Calculated properties

hcp Al (space group P63/mmc)
functional: PET-OMAD-S (machine-learned potential)
V/N: 16.3 Å³ per atom
experimental value: Al (Fm-3m): volume 16.41 Å³/atom (diffraction)

SnCdS<sub>2</sub> (space group P4/mmm)
functional: DFT-PBEsol
V/N: 21.6 Å³ per atom

Si (silicon)
functional: DFT-PBEsol
V/N: 20.1 Å³ per atom
experimental value: volume 20.02 Å³/atom (298 K, diffraction)

Sn2Zn2Se3Te (space group P4/mmm)
functional: DFT (LDA)
V/N: 22.9 Å³ per atom